First-principles data

PET-OMat-S (machine-learned potential) predicts that hexagonal epsilon-NbN (at p = 1.5 GPa) has a volume per atom of 11.1 Å³/atom. Experiment gives NbN (Fm-3m) at ambient pressure a volume of 10.47 Å³/atom (diffraction).